{"formula": "alpha-SnS", "sg": "Pnma", "case": "-1.5% biaxial strain in the (001) plane", "experimental value": "unstrained SnS (Pnma): volume 24.54 Å³/atom (diffraction)", "xc": "HSE06", "average volume per atom [Å3/atom]": 25.1}